First-principles data

alpha-CdP₂, -1% biaxial strain parallel to (100) by DFT-PBEsol -> volume 23 Å³ per atom; vs experimental value: unstrained CdP2 (Pna21): volume = 23.07 Å³/atom (diffraction)
RhCu₂Al₄ (Cmmm), +1% biaxial strain parallel to (001) by DFT (r2SCAN) (remark: doubtful) -> energy relative to the unstrained cell 2.337 meV/atom
TiCo3Pd5 (Imm2) by EAM (force field) -> bulk modulus 180 GPa
CdMnTe₂ (R3m) by SevenNet-0+D3(BJ) (machine-learned potential) (remark: not the ground state; without LO-TO splitting) -> highest zone-center phonon 183 cm⁻¹
Sc₂Si₄O₁₁ (P-1), +1.6% uniaxial deformation along [100] by rev-vdW-DF2 -> energy relative to the unstrained cell 1.358 meV/atom, uniaxial stress, positive in tension 2.018 GPa
Pt₃Ag₇ (Amm2) by optPBE-vdW -> density of states within about 0.2 eV of the Fermi level 0.386 states/eV per atom
Cs4CdZnGe2 (C2/m) by MACE-MPA-0 (machine-learned potential) -> bulk modulus 11 GPa
MgTaCo2 (Fm-3m) by MS1 -> formation energy -0.2 eV per atom